Relaxed structures from a DFT study of Ce on Sr's site in SrBi2Ta2O9 (Cmc21)

They can include metastable forms and reference structures, such as a clean host or a free molecule. Learned potentials proposed many of the starting structures, and made any amorphous part.

A periodic cell (Bi36CeO162Sr17Ta36, charge +1, atomic moments summing to 0.9 μB), relaxed in r2SCAN:
252
Lattice="12.5713 8.3291 0 12.5713 -8.3291 0 0 0 -16.6749" pbc="T T T"
Bi 7.543 -1.21 -16.301
Bi 17.599 -1.21 -16.3
Bi 5.038 1.558 -16.315
Bi 20.104 1.558 -16.315
Bi 7.532 4.333 -16.303
Bi 17.61 4.333 -16.303
O 2.113 0.117 -15.563
O 23.03 0.115 -15.56
O 10.456 -2.712 -15.512
O 14.686 -2.711 -15.513
O 10.46 2.857 -15.52
O 14.682 2.859 -15.521
O 10.928 -5.523 -15.423
O 14.214 -5.522 -15.423
O 10.87 0.05 -15.397
O 14.273 0.05 -15.397
O 10.888 5.623 -15.401
O 14.255 5.624 -15.4
O 6.307 -2.688 -15.105
O 18.836 -2.688 -15.105
O 6.272 0.091 -15.105
O 18.87 0.091 -15.105
O 6.299 2.868 -15.11
O 18.843 2.868 -15.11
O 12.572 -7.213 -14.175
O 12.571 -1.628 -14.086
O 8.623 -1.008 -14.107
O 16.52 -1.009 -14.107
O 3.944 1.781 -14.123
O 21.198 1.78 -14.122
O 12.571 3.925 -14.087
O 8.628 4.555 -14.12
O 16.514 4.555 -14.119
Ta 10.461 -6.928 -14.006
Ta 14.68 -6.928 -14.006
Sr 12.571 -4.137 -13.983
Ta 10.47 -1.37 -14.002
Ta 14.672 -1.37 -14.002
Sr 12.571 1.398 -13.988
Ta 10.472 4.177 -14.008
Ta 14.67 4.177 -14.008
Sr 12.571 6.936 -13.974
Bi 7.536 -4.332 -13.525
Bi 17.605 -4.332 -13.525
Bi 5.035 -1.563 -13.525
Bi 20.107 -1.563 -13.526
Bi 7.542 1.214 -13.522
Bi 17.601 1.214 -13.522
O 2.102 -0.086 -12.759
O 23.041 -0.085 -12.758
O 10.46 -2.859 -12.741
O 14.682 -2.86 -12.742
O 10.456 2.698 -12.742
O 14.686 2.697 -12.743
O 10.896 -5.613 -12.632
O 14.247 -5.614 -12.632
O 10.874 -0.056 -12.616
O 14.268 -0.057 -12.616
O 10.873 5.496 -12.618
O 14.27 5.495 -12.617
O 6.301 -2.868 -12.326
O 18.841 -2.868 -12.326
O 6.271 -0.091 -12.327
O 18.871 -0.091 -12.327
O 6.302 2.686 -12.33
O 18.84 2.686 -12.33
O 8.631 -4.56 -11.343
O 16.512 -4.56 -11.343
O 12.571 -3.922 -11.303
O 3.948 -1.766 -11.337
O 21.194 -1.766 -11.336
O 8.624 1.005 -11.331
O 16.519 1.005 -11.332
O 12.571 1.631 -11.304
O 12.571 7.183 -11.303
Sr 12.571 -6.954 -11.19
Ta 10.474 -4.175 -11.229
Ta 14.668 -4.175 -11.229
Sr 12.571 -1.397 -11.204
Ta 10.47 1.377 -11.227
Ta 14.672 1.377 -11.227
Sr 12.571 4.154 -11.206
Ta 10.47 6.925 -11.228
Ta 14.672 6.926 -11.228
Bi 7.543 -1.209 -10.744
Bi 17.6 -1.209 -10.744
Bi 5.033 1.565 -10.744
Bi 20.11 1.565 -10.745
Bi 7.541 4.342 -10.743
Bi 17.601 4.342 -10.742
O 10.453 -2.703 -9.959
O 14.689 -2.702 -9.96
O 2.116 0.083 -9.969
O 23.026 0.082 -9.967
O 10.455 2.855 -9.959
O 14.687 2.856 -9.96
O 10.875 -5.503 -9.843
O 14.268 -5.502 -9.842
O 10.872 0.052 -9.839
O 14.27 0.052 -9.839
O 10.871 5.607 -9.841
O 14.271 5.607 -9.84
O 6.302 -2.682 -9.548
O 18.84 -2.682 -9.548
O 6.273 0.094 -9.546
O 18.87 0.094 -9.546
O 6.3 2.872 -9.548
O 18.842 2.872 -9.548
O 3.95 1.775 -8.551
O 21.193 1.775 -8.551
O 12.571 -7.186 -8.523
Ta 10.468 -6.928 -8.451
Ta 14.674 -6.927 -8.451
O 12.571 -1.635 -8.523
O 8.623 -1.004 -8.548
O 16.52 -1.005 -8.548
O 12.571 3.923 -8.523
O 8.623 4.552 -8.55
O 16.519 4.552 -8.549
Sr 12.571 -4.157 -8.427
Ta 10.471 -1.375 -8.448
Ta 14.672 -1.375 -8.448
Sr 12.571 1.398 -8.428
Ta 10.47 4.177 -8.45
Ta 14.673 4.177 -8.45
Sr 12.571 6.951 -8.429
Bi 7.54 -4.338 -7.966
Bi 17.602 -4.338 -7.965
Bi 5.032 -1.562 -7.966
Bi 20.11 -1.562 -7.967
Bi 7.544 1.212 -7.967
Bi 17.598 1.212 -7.966
O 10.456 -2.86 -7.178
O 14.686 -2.861 -7.179
O 2.117 -0.083 -7.184
O 23.025 -0.082 -7.183
O 10.455 2.697 -7.178
O 14.687 2.696 -7.179
O 10.873 -5.612 -7.056
O 14.27 -5.613 -7.056
O 10.873 -0.056 -7.057
O 14.269 -0.057 -7.057
O 10.874 5.498 -7.059
O 14.269 5.497 -7.058
O 6.3 -2.867 -6.766
O 18.842 -2.867 -6.766
O 6.271 -0.088 -6.766
O 18.871 -0.088 -6.766
O 6.303 2.686 -6.768
O 18.84 2.686 -6.768
O 8.624 -4.556 -5.765
O 16.518 -4.556 -5.766
O 3.949 -1.772 -5.767
O 21.193 -1.772 -5.767
O 8.624 1.002 -5.767
O 16.519 1.002 -5.767
Sr 12.571 -6.953 -5.652
Ta 10.47 -4.178 -5.671
Ta 14.672 -4.178 -5.671
O 12.571 -3.929 -5.74
Ta 10.471 1.377 -5.67
Ta 14.671 1.377 -5.67
O 12.571 1.631 -5.739
Ta 10.47 6.924 -5.676
Ta 14.672 6.925 -5.676
O 12.571 7.183 -5.742
Sr 12.571 -1.401 -5.649
Sr 12.571 4.154 -5.647
Bi 7.545 -1.209 -5.189
Bi 17.598 -1.209 -5.188
Bi 5.04 1.567 -5.194
Bi 20.103 1.567 -5.194
Bi 7.544 4.345 -5.189
Bi 17.598 4.345 -5.189
O 10.458 -2.7 -4.401
O 14.685 -2.699 -4.402
O 2.108 0.082 -4.402
O 23.033 0.081 -4.401
O 10.456 2.855 -4.394
O 14.686 2.856 -4.395
O 10.88 -5.5 -4.265
O 14.263 -5.499 -4.264
O 10.875 0.051 -4.278
O 14.268 0.051 -4.277
O 10.872 5.606 -4.279
O 14.271 5.607 -4.279
O 6.302 -2.685 -3.989
O 18.84 -2.685 -3.989
O 6.273 0.091 -3.986
O 18.869 0.091 -3.986
O 6.304 2.871 -3.99
O 18.838 2.871 -3.99
O 12.571 -1.633 -2.958
O 8.623 -1.006 -2.99
O 16.52 -1.006 -2.989
O 3.948 1.782 -2.971
O 21.194 1.783 -2.972
O 12.571 3.926 -2.958
O 8.627 4.558 -2.982
O 16.515 4.558 -2.982
O 12.571 -7.203 -2.913
Sr 12.571 -4.15 -2.874
Ta 10.471 -1.372 -2.897
Ta 14.672 -1.372 -2.896
Ta 2.11 1.393 -2.901
Sr 12.571 1.399 -2.865
Ta 23.033 1.393 -2.901
Ta 10.471 4.179 -2.891
Ta 14.671 4.179 -2.89
Sr 12.571 6.945 -2.876
Bi 7.534 -4.336 -2.416
Bi 17.609 -4.336 -2.416
Bi 5.046 -1.558 -2.416
Bi 20.096 -1.558 -2.417
Bi 7.548 1.215 -2.407
Bi 17.594 1.215 -2.407
O 10.455 -2.877 -1.634
O 14.687 -2.878 -1.635
O 2.125 -0.087 -1.628
O 23.017 -0.085 -1.625
O 10.459 2.699 -1.619
O 14.683 2.697 -1.62
O 10.923 -5.653 -1.461
O 14.219 -5.654 -1.46
O 10.869 -0.063 -1.497
O 14.274 -0.063 -1.496
O 10.889 5.508 -1.491
O 14.253 5.507 -1.49
O 6.306 -2.865 -1.21
O 18.836 -2.865 -1.21
O 6.276 -0.087 -1.21
O 18.866 -0.087 -1.21
O 6.305 2.688 -1.213
O 18.838 2.688 -1.212
O 8.634 -4.57 -0.216
O 16.508 -4.57 -0.216
O 12.571 -3.926 -0.194
O 3.967 -1.76 -0.196
O 21.175 -1.76 -0.195
O 8.621 1.007 -0.211
O 16.521 1.007 -0.211
O 12.571 1.623 -0.185
O 12.571 7.305 -0.184
Ce 12.57 -6.956 -0.069
Ta 10.468 -4.164 -0.119
Ta 14.674 -4.164 -0.119
Ta 2.13 -1.407 -0.117
Sr 12.571 -1.391 -0.087
Ta 23.012 -1.408 -0.117
Ta 10.469 1.375 -0.112
Ta 14.673 1.375 -0.112
Sr 12.571 4.137 -0.088

A periodic cell (Bi16CeO72Sr7Ta16, charge +2), relaxed in HSE06:
112
Lattice="0 0 -11.1166 0 11.1055 -5.5583 12.5713 -2.7764 0" pbc="T T T"
O 10.466 8.478 -15.609
O 1.651 8.413 -15.43
O 6.277 8.457 -15.114
O 8.669 4.553 -14.153
O 0.001 6.703 -14.099
O 3.904 7.337 -14.146
Ta 10.498 4.183 -14.029
Ta 2.077 6.961 -14.029
Sr 0.001 9.707 -13.972
Bi 5.037 3.974 -13.477
Bi 7.532 6.755 -13.47
Bi 5.045 9.533 -13.492
O 10.48 2.668 -12.766
O 2.098 5.443 -12.767
O 10.526 8.248 -12.784
O 10.876 5.485 -12.631
O 1.694 8.26 -12.63
O 1.562 2.601 -12.523
O 6.28 2.656 -12.331
O 6.306 5.425 -12.324
O 6.262 8.201 -12.336
O 8.694 0.968 -11.365
O 3.881 3.742 -11.358
O 8.653 6.593 -11.361
O 3.921 9.36 -11.36
O 0.002 4.421 -11.326
O 0.001 9.939 -11.302
Ta 10.502 1.404 -11.246
Ta 2.073 4.181 -11.246
Ta 10.486 6.92 -11.231
Sr 0 6.95 -11.204
Ta 2.088 9.696 -11.233
Ce 0.001 1.373 -11.094
Bi 7.532 -1.203 -10.722
Bi 5.048 1.578 -10.725
Bi 7.524 4.356 -10.698
Bi 5.037 7.146 -10.704
O 2.104 0.149 -10.052
O 10.484 8.411 -9.977
O 11.001 -0.008 -9.908
O 1.572 2.769 -9.908
O 10.48 2.805 -9.928
O 2.093 5.583 -9.929
O 10.86 5.592 -9.86
O 1.711 8.37 -9.86
O 6.319 0.142 -9.569
O 6.259 2.924 -9.564
O 6.305 5.705 -9.56
O 6.269 8.471 -9.557
O 0.001 1.086 -8.767
O 8.663 -0.986 -8.575
O 3.912 1.785 -8.578
Ta 2.109 1.401 -8.45
O 8.661 4.545 -8.536
O 0.002 6.731 -8.539
O 3.91 7.329 -8.545
Sr 0 9.72 -8.452
Ta 10.465 -1.375 -8.449
Sr 0.001 4.216 -8.431
Ta 10.487 4.184 -8.432
Ta 2.084 6.961 -8.432
Bi 7.523 1.22 -7.931
Bi 5.03 3.993 -7.911
Bi 7.51 6.761 -7.942
Bi 5.062 9.544 -7.948
O 2.048 -0.083 -7.227
O 10.503 2.711 -7.166
O 2.075 5.487 -7.167
O 10.413 8.212 -7.223
O 10.933 -0.069 -7.101
O 1.64 2.706 -7.102
O 10.921 5.529 -7.05
O 1.651 8.304 -7.05
O 6.318 -0.134 -6.784
O 6.244 2.631 -6.781
O 6.301 5.422 -6.781
O 6.266 8.206 -6.789
O 8.676 0.977 -5.803
O 3.896 3.749 -5.809
O -0.001 10.29 -5.755
Ta 10.501 1.37 -5.667
Ta 2.069 4.148 -5.666
O 0.003 4.381 -5.746
O 8.616 6.573 -5.734
Sr 0 6.893 -5.658
Ta 10.418 6.935 -5.688
O 3.956 9.359 -5.739
Ta 2.155 9.712 -5.688
Sr 0.002 1.361 -5.616
Bi 7.539 -1.176 -5.163
Bi 5.029 1.585 -5.146
Bi 7.526 4.344 -5.13
Bi 5.053 7.118 -5.134
O 2.091 0.082 -4.42
O 10.485 2.839 -4.408
O 2.092 5.617 -4.408
O 10.901 0.045 -4.27
O 1.676 2.821 -4.269
O 10.923 5.637 -4.314
O 6.311 0.136 -4.003
O 6.255 2.91 -4.002
O 6.296 5.674 -3.992
O 8.677 -0.955 -2.97
O 3.9 1.809 -2.968
Ta 10.486 -1.402 -2.895
O 0.001 1.093 -2.922
Ta 2.086 1.373 -2.894
Sr 0.001 4.171 -2.872
Bi 7.548 1.2 -2.373
O 2.154 -0.118 -1.666
O 11.014 -0.175 -1.406
O 6.315 -0.123 -1.232

A periodic cell (Bi16CeO72Sr7Ta16, charge +1, net moment 1 μB), relaxed in HSE06:
112
Lattice="0 0 -11.1166 0 11.1055 -5.5583 12.5713 -2.7764 0" pbc="T T T"
O 10.478 8.428 -15.565
O 1.672 8.384 -15.425
O 6.269 8.464 -15.119
O 8.661 4.551 -14.143
O 0.002 6.696 -14.099
O 3.915 7.33 -14.138
Ta 10.494 4.177 -14.024
Ta 2.083 6.954 -14.023
Sr 0.002 9.714 -13.989
Bi 5.038 3.97 -13.476
Bi 7.538 6.753 -13.471
Bi 5.037 9.527 -13.481
O 10.473 2.686 -12.757
O 2.103 5.46 -12.76
O 10.503 8.251 -12.765
O 1.634 2.678 -12.6
O 10.884 5.491 -12.637
O 1.69 8.266 -12.636
O 6.272 2.645 -12.337
O 6.311 5.416 -12.335
O 6.261 8.193 -12.34
O 8.669 0.985 -11.356
O 3.906 3.76 -11.353
O 8.654 6.575 -11.359
O 3.922 9.345 -11.358
O 0.002 4.409 -11.329
O 0.003 9.946 -11.31
Ce 0.001 1.37 -11.197
Ta 10.491 1.393 -11.245
Ta 2.085 4.17 -11.245
Sr 0.002 6.938 -11.212
Ta 10.488 6.922 -11.239
Ta 2.087 9.699 -11.238
Bi 7.539 -1.198 -10.703
Bi 5.034 1.58 -10.704
Bi 7.53 4.352 -10.698
Bi 5.035 7.139 -10.696
O 2.098 0.101 -10.01
O 2.095 5.603 -9.953
O 10.481 8.4 -9.97
O 10.942 0.018 -9.894
O 1.633 2.796 -9.894
O 10.48 2.824 -9.95
O 10.872 5.593 -9.864
O 1.702 8.37 -9.864
O 6.315 0.141 -9.565
O 6.26 2.92 -9.566
O 6.311 5.699 -9.565
O 6.265 8.471 -9.562
O 8.664 -0.994 -8.577
O 0.004 1.113 -8.645
O 3.91 1.781 -8.582
O 8.655 4.541 -8.553
O 3.918 7.321 -8.559
Ta 10.485 -1.377 -8.455
Ta 2.088 1.399 -8.455
O 0.003 6.712 -8.544
Sr 0.002 4.195 -8.441
Ta 10.486 4.178 -8.45
Ta 2.086 6.955 -8.449
Sr 0.002 9.716 -8.448
Bi 7.535 1.205 -7.924
Bi 5.027 3.978 -7.911
Bi 7.527 6.748 -7.926
Bi 5.046 9.529 -7.926
O 2.076 -0.081 -7.209
O 10.493 2.704 -7.181
O 2.087 5.478 -7.185
O 10.464 8.25 -7.192
O 10.916 -0.061 -7.093
O 1.66 2.713 -7.093
O 10.902 5.51 -7.071
O 1.672 8.284 -7.071
O 6.318 -0.142 -6.787
O 6.249 2.625 -6.788
O 6.307 5.411 -6.785
O 6.264 8.191 -6.788
O 8.667 0.986 -5.802
O 3.908 3.76 -5.807
O 0.004 4.397 -5.754
O 8.641 6.556 -5.769
O 3.933 9.337 -5.775
O 0.002 10.073 -5.759
Ta 10.497 1.372 -5.679
Ta 2.076 4.15 -5.677
Sr 0.001 6.912 -5.663
Ta 10.464 6.922 -5.684
Ta 2.11 9.699 -5.683
Sr 0.002 1.364 -5.644
Bi 7.538 -1.188 -5.152
Bi 5.034 1.582 -5.144
Bi 7.539 4.355 -5.131
Bi 5.04 7.127 -5.133
O 2.095 0.073 -4.415
O 10.482 2.835 -4.407
O 2.097 5.614 -4.409
O 10.899 0.039 -4.295
O 1.68 2.816 -4.293
O 10.905 5.607 -4.309
O 6.314 0.139 -4.009
O 6.259 2.914 -4.007
O 6.306 5.685 -4
O 8.661 -0.982 -2.992
O 3.917 1.786 -2.989
Ta 10.482 -1.387 -2.908
O 0.002 1.119 -2.936
Ta 2.093 1.389 -2.907
Sr 0.002 4.177 -2.887
Bi 7.544 1.194 -2.363
O 2.108 -0.082 -1.637
O 10.942 -0.097 -1.484
O 6.314 -0.138 -1.23

A periodic cell (Bi16CeO72Sr7Ta16), relaxed in HSE06:
112
Lattice="0 0 -11.1166 0 11.1055 -5.5583 12.5713 -2.7764 0" pbc="T T T"
O 10.471 8.388 -15.502
O 1.66 8.369 -15.436
O 6.264 8.478 -15.117
O 8.657 4.571 -14.143
O 0 6.706 -14.081
O 3.915 7.35 -14.139
Ta 10.495 4.185 -14.032
Ta 2.078 6.962 -14.032
Sr 0.001 9.719 -14.004
Bi 5.03 3.972 -13.467
Bi 7.54 6.753 -13.463
Bi 5.031 9.528 -13.473
O 10.47 2.743 -12.709
O 2.103 5.525 -12.704
O 10.503 8.306 -12.707
O 1.609 2.734 -12.625
O 10.885 5.527 -12.646
O 1.685 8.306 -12.648
O 6.269 2.648 -12.335
O 6.312 5.418 -12.333
O 6.256 8.194 -12.34
O 8.676 0.973 -11.36
O 3.898 3.748 -11.359
O 8.65 6.579 -11.355
O 3.923 9.351 -11.354
Ta 10.504 1.39 -11.253
Ta 2.071 4.167 -11.254
O 0 4.434 -11.312
O -0.001 9.955 -11.296
Ce 0.007 1.375 -11.225
Ta 10.491 6.933 -11.248
Sr 0.001 6.951 -11.233
Ta 2.081 9.709 -11.249
Bi 7.546 -1.186 -10.695
Bi 5.032 1.59 -10.698
Bi 7.537 4.37 -10.688
Bi 5.029 7.155 -10.687
O 10.956 0.027 -9.887
O 2.096 0.052 -9.937
O 1.618 2.803 -9.886
O 10.475 2.814 -9.917
O 2.096 5.588 -9.913
O 10.873 5.59 -9.868
O 1.696 8.365 -9.87
O 10.489 8.383 -9.926
O 6.321 0.155 -9.564
O 6.257 2.934 -9.566
O 6.311 5.711 -9.564
O 6.261 8.486 -9.56
O 8.669 -0.968 -8.592
O -0.001 1.115 -8.63
O 3.905 1.802 -8.594
O 8.651 4.559 -8.554
O 3.92 7.34 -8.557
Ta 10.499 -1.369 -8.473
Ta 2.075 1.407 -8.474
Ta 10.488 4.182 -8.463
O 0 6.717 -8.534
Ta 2.082 6.96 -8.463
Sr 0.001 9.717 -8.467
Sr 0.002 4.209 -8.447
Bi 7.543 1.203 -7.915
Bi 5.021 3.977 -7.908
Bi 7.531 6.75 -7.916
Bi 5.039 9.532 -7.918
O 2.067 -0.018 -7.143
O 10.925 -0.032 -7.094
O 1.647 2.747 -7.096
O 10.488 2.742 -7.142
O 2.086 5.523 -7.138
O 10.908 5.531 -7.079
O 1.662 8.309 -7.081
O 10.465 8.295 -7.142
O 6.325 -0.143 -6.786
O 6.241 2.625 -6.788
O 6.308 5.413 -6.785
O 6.259 8.194 -6.787
O 8.663 0.986 -5.798
O 3.909 3.76 -5.801
O 8.639 6.56 -5.776
O 3.933 9.343 -5.777
Sr 0.002 1.367 -5.664
Ta 10.502 1.372 -5.687
Ta 2.07 4.149 -5.687
O 0.001 4.416 -5.738
Sr 0.001 6.915 -5.681
Ta 10.472 6.929 -5.692
O 12.569 7.309 -5.746
Ta 2.1 9.706 -5.692
Bi 7.545 -1.173 -5.139
Bi 5.027 1.598 -5.133
Bi 7.542 4.372 -5.125
Bi 5.03 7.145 -5.128
O 2.081 0.049 -4.363
O 10.481 2.814 -4.367
O 2.092 5.587 -4.363
O 10.906 0.031 -4.304
O 1.668 2.805 -4.306
O 10.911 5.595 -4.318
O 6.318 0.154 -4.005
O 6.254 2.929 -4.005
O 6.307 5.701 -4.001
O 8.662 -0.965 -2.984
O 3.914 1.803 -2.98
Ta 10.491 -1.378 -2.909
O 0 1.118 -2.902
Ta 2.082 1.399 -2.908
Sr 0.002 4.197 -2.91
Bi 7.551 1.197 -2.355
O 2.101 -0.029 -1.578
O 10.965 -0.047 -1.504
O 6.317 -0.133 -1.229

A periodic cell (Bi16CeO72Sr7Ta16, net moment 2 μB), relaxed in HSE06 with forces of up to 0.14 eV/Å left:
112
Lattice="0 0 -11.1166 0 11.1055 -5.5583 12.5713 -2.7764 0" pbc="T T T"
O 10.479 8.397 -15.51
O 1.667 8.377 -15.433
O 6.264 8.478 -15.122
O 8.656 4.566 -14.146
O 0.002 6.708 -14.088
O 3.917 7.346 -14.139
Ta 10.497 4.185 -14.036
Ta 2.078 6.961 -14.035
Sr 0 9.719 -14.013
Bi 5.027 3.968 -13.469
Bi 7.544 6.75 -13.467
Bi 5.029 9.523 -13.476
O 10.478 2.739 -12.709
O 2.098 5.509 -12.716
O 10.887 5.529 -12.651
O 10.503 8.303 -12.71
O 1.619 2.715 -12.611
O 1.684 8.302 -12.648
O 6.268 2.644 -12.341
O 6.314 5.415 -12.339
O 6.258 8.194 -12.343
O 8.671 0.981 -11.363
O 3.902 3.754 -11.362
O 8.648 6.573 -11.356
O 3.925 9.345 -11.357
Ta 10.501 1.395 -11.254
Ta 2.072 4.172 -11.254
O 0.002 4.431 -11.314
Ta 2.081 9.701 -11.25
O 0.001 9.955 -11.302
Ce 0 1.375 -11.225
Ta 10.491 6.924 -11.249
Sr 0 6.95 -11.239
Bi 7.547 -1.185 -10.698
Bi 5.03 1.592 -10.7
Bi 7.539 4.369 -10.69
Bi 5.024 7.155 -10.69
O 2.094 0.073 -9.958
O 10.949 0.011 -9.9
O 1.625 2.79 -9.898
O 10.478 2.803 -9.908
O 2.097 5.585 -9.914
O 10.878 5.584 -9.871
O 1.694 8.365 -9.87
O 10.485 8.373 -9.921
O 6.319 0.155 -9.569
O 6.256 2.933 -9.568
O 6.31 5.71 -9.567
O 6.261 8.485 -9.566
O 8.664 -0.975 -8.588
O 0.001 1.122 -8.626
O 3.909 1.799 -8.591
O 8.651 4.558 -8.554
O 3.92 7.34 -8.561
Ta 10.493 -1.37 -8.466
Ta 2.079 1.406 -8.466
Sr 0 4.197 -8.46
Ta 10.49 4.186 -8.464
O 0.002 6.717 -8.537
Ta 2.08 6.962 -8.464
Sr 0 9.721 -8.471
Bi 7.543 1.205 -7.918
Bi 5.02 3.979 -7.91
Bi 7.534 6.747 -7.92
Bi 5.037 9.529 -7.921
O 2.072 -0.032 -7.157
O 10.92 -0.028 -7.102
O 1.654 2.746 -7.101
O 10.5 2.751 -7.136
O 2.08 5.522 -7.142
O 10.909 5.543 -7.084
O 1.665 8.316 -7.081
O 10.473 8.307 -7.135
O 6.321 -0.142 -6.79
O 6.243 2.626 -6.791
O 6.31 5.412 -6.788
O 6.258 8.191 -6.791
O 8.661 0.991 -5.803
O 3.911 3.763 -5.806
O 8.639 6.564 -5.779
O 3.934 9.345 -5.782
Sr 0.001 1.373 -5.671
Ta 10.499 1.375 -5.691
Ta 2.071 4.152 -5.691
O 0.003 4.407 -5.744
Sr 0 6.92 -5.688
Ta 10.472 6.925 -5.694
Ta 2.101 9.701 -5.694
O 0.001 10.077 -5.748
Bi 7.542 -1.173 -5.144
Bi 5.026 1.598 -5.138
Bi 7.546 4.367 -5.128
Bi 5.033 7.141 -5.13
O 2.09 0.049 -4.369
O 10.489 2.813 -4.364
O 2.089 5.595 -4.369
O 10.902 0.031 -4.304
O 1.675 2.811 -4.3
O 10.908 5.598 -4.319
O 6.315 0.155 -4.011
O 6.254 2.93 -4.011
O 6.311 5.701 -4.006
O 8.659 -0.97 -2.99
O 3.916 1.803 -2.987
Ta 10.491 -1.376 -2.919
O 0.002 1.124 -2.933
Ta 2.082 1.399 -2.919
Sr 0.001 4.184 -2.911
Bi 7.554 1.193 -2.359
O 2.1 -0.028 -1.583
O 10.956 -0.056 -1.498
O 6.318 -0.136 -1.234

A periodic cell (Bi16CeO72Sr7Ta16, charge +2), relaxed in DD-RSH-CAM with forces of up to 0.17 eV/Å left:
112
Lattice="0 0 -11.1166 0 11.1055 -5.5583 12.5713 -2.7764 0" pbc="T T T"
O 10.503 8.459 -15.6
O 1.64 8.401 -15.453
O 6.239 8.505 -15.118
O 8.697 4.55 -14.173
O 3.876 7.333 -14.167
O 0.001 6.714 -14.111
Ta 10.518 4.183 -14.035
Ta 2.058 6.961 -14.035
Sr 0.001 9.71 -13.988
Bi 5.036 3.96 -13.422
Bi 7.534 6.743 -13.412
Bi 5.042 9.52 -13.434
O 10.513 2.691 -12.752
O 2.064 5.467 -12.752
O 10.561 8.272 -12.771
O 10.887 5.498 -12.655
O 1.684 8.273 -12.654
O 1.543 2.609 -12.542
O 6.241 2.605 -12.335
O 6.346 5.375 -12.325
O 6.222 8.152 -12.338
O 8.726 0.97 -11.388
O 3.85 3.743 -11.381
O 8.682 6.596 -11.379
O 3.892 9.362 -11.38
Ta 10.525 1.403 -11.254
Ta 2.051 4.18 -11.254
O 0.002 4.417 -11.336
O 0.001 9.927 -11.314
Sr 0 6.949 -11.22
Ta 10.507 6.917 -11.237
Ta 2.067 9.693 -11.238
Ce 0.001 1.379 -11.11
Bi 7.538 -1.191 -10.665
Bi 5.043 1.588 -10.67
Bi 7.527 4.367 -10.64
Bi 5.034 7.16 -10.645
O 2.067 0.13 -10.043
O 10.517 8.388 -9.964
O 11.021 -0.028 -9.94
O 1.552 2.748 -9.94
O 10.513 2.781 -9.918
O 2.061 5.559 -9.918
O 10.871 5.58 -9.882
O 1.7 8.357 -9.882
O 6.359 0.189 -9.574
O 6.22 2.97 -9.569
O 6.345 5.753 -9.562
O 6.229 8.522 -9.559
O 0.001 1.094 -8.784
O 8.696 -0.986 -8.599
O 3.879 1.784 -8.602
O 8.689 4.539 -8.559
O 0.002 6.74 -8.552
O 3.881 7.323 -8.567
Ta 10.489 -1.377 -8.455
Ta 2.085 1.4 -8.456
Sr 0 9.725 -8.466
Sr 0.001 4.218 -8.447
Ta 10.507 4.182 -8.44
Ta 2.063 6.96 -8.44
Bi 7.527 1.204 -7.874
Bi 5.025 3.976 -7.856
Bi 7.513 6.747 -7.884
Bi 5.058 9.531 -7.889
O 2.014 -0.059 -7.213
O 10.536 2.734 -7.154
O 2.041 5.51 -7.155
O 10.45 8.241 -7.206
O 10.944 -0.056 -7.125
O 1.631 2.719 -7.126
O 10.932 5.54 -7.074
O 1.64 8.316 -7.074
O 6.359 -0.184 -6.786
O 6.205 2.583 -6.784
O 6.335 5.376 -6.786
O 6.229 8.159 -6.793
O 8.704 0.98 -5.824
O 3.868 3.754 -5.828
O 0.003 4.37 -5.759
O 8.65 6.576 -5.76
O 3.922 9.363 -5.766
O -0.001 10.287 -5.762
Ta 10.521 1.37 -5.674
Ta 2.049 4.148 -5.672
Sr 0 6.888 -5.673
Ta 10.445 6.935 -5.697
Ta 2.128 9.712 -5.697
Sr 0.002 1.357 -5.63
Bi 7.542 -1.162 -5.104
Bi 5.025 1.601 -5.088
Bi 7.53 4.362 -5.074
Bi 5.049 7.133 -5.078
O 2.059 0.058 -4.407
O 10.518 2.817 -4.396
O 2.058 5.595 -4.395
O 10.912 0.034 -4.294
O 1.664 2.81 -4.292
O 10.934 5.625 -4.336
O 6.348 0.187 -4.006
O 6.219 2.959 -4.004
O 6.332 5.722 -3.994
O 8.706 -0.955 -2.995
O 3.87 1.809 -2.993
Ta 10.508 -1.402 -2.902
O 0.001 1.1 -2.935
Ta 2.064 1.374 -2.901
Sr 0.001 4.173 -2.886
Bi 7.552 1.186 -2.317
O 2.117 -0.088 -1.648
O 11.033 -0.167 -1.425
O 6.355 -0.173 -1.235
